compound & space group & system & method & remark & atomic volume [Å3/atom] & experiment \\
\hline
α-Mg & - & 6 GPa & revTPSS & - & 20 & Mg (P63/mmc) at ambient pressure: volume = 23.24 Å³/atom (diffraction) \\
LiBiO2 & P4mm & +4.5% biaxial strain in the (100) plane & PBE+D3(BJ) & - & 14 & unstrained LiBiO2 (Ibam): volume = 14.51 Å³/atom (diffraction) \\
cubic CdSe & F-43m, #216 & - & GGA-PBEsol & - & 28 & CdSe (P63mc): volume = 28.05 Å³/atom (diffraction) \\
Y$_{2}$PICl$_{2}$ & Pmmm, #47 & - & PET-MAD-S 1.6 (machine-learned potential) & - & 29 & - \\
hexagonal NbSi$_{2}$ & - & - & r²SCAN & - & 15 & volume = 14.60 Å³/atom (diffraction) \\
In$_{2}$GaAlN$_{4}$ & Pm, #6 & - & PET-OMAD-S+D3(BJ) (machine-learned potential) & - & 13 & - \\
rhombohedral BiFeO$_{3}$ & - & -1.6% [0001] uniaxial strain & GGA-PBE & not the ground state & 12 & unstrained BiFeO3 (R3c): volume = 12.46 Å³/atom (298 K, diffraction) \\
GdMo$_{2}$Co$_{10}$ & Immm, #71 & - & PBE+U & - & 13 & - \\
NiAl$_{7}$ & P-6m2, #187 & ε$_{biax}$ = +0.75% in the (0001) plane & EAM (force field) & - & 16 & - \\
Sn2GeAs4 & P21/m & - & PET-OMAD-S (machine-learned potential) & - & 29 & - \\
CdHg$_{3}$Br$_{8}$ & P-42m, #111 & ε$_{biax}$ = -1% in the (001) plane & PBE+D3(BJ) & - & 33 & - \\
SnGeSi & C2/m & - & GGA-PBEsol & - & 25 & - \\